First-principles data

When bismuth indium oxide (BiIn$_3$O$_6$) (space group R3, rhombohedral) (+2% equibiaxial strain in (11-20)) is calculated with PBEsol, the computed E$_g$ is 1.72 eV.
We ran HSE06@PBE on lanthanum lutetium oxide (LaLuO$_3$) (space group P3m1, trigonal) and found that its computed E$_g$ is 6.05 eV. Experiment gives LaLuO3 (Pnma) an optical gap of 5.6 eV (at an unstated temperature, on a single crystal).
We ran PBE on a two-dimensional crystal of ScBi$_2$SbSe$_2$Te$_4$ (biaxial in-plane strain ε = +6%) and found that its computed E$_g$ is 0.78 eV.
We ran HSE06 on ZnGeN2 (space group P3m1) and found that its computed E$_g$ is 0.34 eV. Experimentally, ZnGeN2 (Pna21) has a band gap of 3.2 eV (powder, diffuse reflectance at room temperature).
We ran r2SCAN on hafnium tin sulfide (HfSnS$_4$) (space group P-3m1, trigonal) (uniaxial strain ε = -1.6% along [11-20]) and found that its computed E$_g$ is 1.34 eV.
When WCrP2I2 (space group P-6m2) (fixed WMoP2I2 cell) is calculated with LDA (remark: doubtful), the computed E$_g$ is 0.00 eV.
When intermetallic Ni$_3$Sn$_2$Bi$_2$ (space group C2/m, monoclinic) is calculated with LDA, the computed E$_g$ is 0.00 eV.
When zinc blende GaN (space group F-43m, cubic) is calculated with HSE06, the computed E$_g$ is 2.59 eV. In the lab, it shows a band gap of 3.3 eV (zincblende, 0 K, direct).
We ran r2SCAN on wurtzite GaAs (+2.4% equibiaxial strain in (0001)) and found that its computed E$_g$ is 0.69 eV. In the lab, unstrained GaAs (F-43m) shows a band gap of 1.43 eV (bulk).
When niobium ruthenium iridium oxide (Nb$_2$RuIrO$_8$) (space group Cmmm, orthorhombic) (uniaxial strain ε = -3% along [010]) is calculated with PBE, the computed E$_g$ is 0.00 eV.
When Pb$_4$MgSe$_3$Te$_2$ (space group Cm, monoclinic) (+1.5% shear deformation between [100] and [010]) is calculated with PBE, the computed E$_g$ is 0.76 eV.
When ScAl2BN4 (space group P3m1) is calculated with HSE06, the computed E$_g$ is 3.54 eV.
We ran PBEsol on yttrium gallium nitride (YGa$_2$N$_3$) (space group P3m1, trigonal) (using the InGa$_2$N$_3$ cell parameters) and found that its computed E$_g$ is 1.59 eV.
When NbTiCGe (space group R3m, rhombohedral) is calculated with PBEsol, the computed E$_g$ is 0.00 eV.
When lead titanium zirconium oxide (Pb$_2$TiZrO$_6$) (space group P4/mmm, tetragonal) is calculated with PBE, the computed E$_g$ is 2.30 eV.
When LiAsSe2 (space group Cc) is calculated with GW (G0W0 from PBE), the computed E$_g$ is 1.08 eV. Experiment gives it an optical gap of 1.06 eV (at an unstated temperature).